DFT results

[PET-MAD-S 1.6 (machine-learned potential)] Na3P in Immm: bulk modulus K = 28 GPa; vs experiment: Na3P (hexagonal Na3As-type, P63/mmc): bulk modulus = 26.5 GPa (powder, 300 K, XRD pressure-volume data)
[DFT-LDA] NaBi in P4/mmm, neutral v_Na, 32-atom supercell: density of electronic states g(E) within roughly 0.4 eV on either side of the Fermi level = 0.428 states/eV per atom